Computed values

We ran DFT-PBEsol on Fe₃AuAlB₇ (space group Pm) and found that its density of states within about 0.4 eV of the Fermi energy is 0.358 states/eV per atom, its spin polarization ratio near the Fermi energy is 0.01 % and its maximum local spin moment is 0.147 Bohr magnetons.
We ran PBE+D3(BJ) on Mo2S3Se (space group P3m1) (+3% uniaxial strain along [1-100]) and found that its mean atomic volume is 18 Å^3/atom.
We ran vdW-DF-cx on Ni5AuSn2 (space group Amm2) and found that its density of states within about 0.2 eV of the Fermi energy is 0.652 states/eV per atom.
We ran revPBE on Cd₂SeTe (space group P4̄m2) and found that its total energy with respect to the R3m structure is -3.33 meV/atom.
When In₅Ga₃Se₈ (space group P3m1) (+3.6% [0001]/[11̄00] shear strain) is calculated with r2SCAN+D3(BJ), the mean nearest-neighbor separation is 2.576 angstrom, the minimum first-shell coordination distance d_min of Ga is 2.507 angstrom and the longest center-to-vertex distance in the Ga coordination polyhedron is 2.613 angstrom.
We ran PET-MAD-S 1.6 (machine-learned potential) on Ga3As2Sb (space group P3m1) (-2% biaxial strain in the (0001) plane) and found that its energy relative to the unstrained structure is 8.430 meV/atom and its avg. in-plane stress (+ = tension) is -2.820 GPa.
When Al₄Te₂SeS (space group P3) is calculated with PBE+D3(BJ), the electron effective mass m* is 0.55 m0.
We ran DFT-PBE on B1 ZrC and found that its density of states within about 0.2 eV of the Fermi energy is 0.153 states/eV per atom and its average Fermi velocity is 5.577 10⁵ m/s.
We ran DFT-PBE on Ca₂Co₅C₄ (space group Fmmm) and found that its lattice parameter a is 4.960 angstrom, its lattice parameter b is 9.606 angstrom and its c is 9.956 angstrom.
When Ag2PbHfO4 (space group P-3m1) is calculated with DFT-PBEsol, the calculated electronic band gap is 0.0 eV.
We ran DFT (LDA) on Al₂NP (space group P6̄m2) (remark: doubtful: it includes the strain energy of another functional's geometry) and found that its formation energy per atom is 0.1 eV per atom.
We ran r2SCAN+rVV10 on Pb₈SSe₄Te₃ (space group Pm) and found that its density is 8.010 g/cm³, its mean nearest-neighbor separation is 3.028 angstrom, its lattice parameter a is 8.950 angstrom, its lattice parameter b is 4.424 angstrom, its c is 12.50 angstrom and its conventional unit-cell parameter β is 90.16 deg.
We ran HSEsol on Ba2SnPbO6 (space group P4/mmm) (remark: doubtful: the step to a band edge, which was taken from another method's bands, may not hold here) and found that its calculated minimum direct energy gap is 1.066 eV.
When PbSb (space group P4/mmm) is calculated with DFT-PBE (remark: doubtful), the density of states within about 0.2 eV of the Fermi energy is 0.637 states/eV per atom and the average Fermi velocity is 11.00 10⁵ m/s.
We ran r2SCAN+D3(BJ)-ATM on Zn₅S₃Se₂ (space group R3m) (under 3 GPa) and found that its hole effective mass (harmonic mean over directions) is 0.392 m0.
When CoPd₃ (space group P4/mmm) is calculated with DFT-PBEsol, the mean atomic volume is 14 Å^3/atom.
When La₃Mo₂N₃O₄ (space group I4̄m2) is calculated with PET-OMAD-S (machine-learned potential), the mean atomic volume is 13 Å^3/atom.
We ran MACE-MPA-0 (machine-learned potential) on TaNbN₂ (space group Pmm2) and found that its incompressibility is 410 GPa.
We ran DFT-PBEsol on Ti2TaN3 (space group Immm) and found that its density of states within about 0.2 eV of the Fermi energy is 0.408 states/eV per atom.
We ran DFT (LDA) on FeSbTe₄ (space group P2/m) and found that its density of states within about 0.2 eV of the Fermi energy is 0.604 states/eV per atom.
When antifluorite Li2Se (space group Fm-3m) (+1% biaxial strain in the (110) plane) is calculated with DFT-r2SCAN, the mean atomic volume is 18 Å^3/atom. Measurements on unstrained Li2Se (Fm-3m) find a volume of 18.05 Å³/atom (diffraction).
We ran PW91 on LaFe₃Si₂ (space group P6/mmm) (ferromagnetic) and found that its density of states within about 0.4 eV of the Fermi energy is 1.018 states/eV per atom, its spin polarization ratio near the Fermi energy is -55.71 % and its maximum local spin moment is 1.328 Bohr magnetons.
When CaZrO₂I₂ (space group P4mm) is calculated with SevenNet-0+D3(BJ) (machine-learned potential), the C44 is 14.12 GPa and the ν_H is 0.216.
When CuGaW₂O₈ (space group P2) is calculated with PBE0, the calculated minimum direct energy gap is 2.258 eV.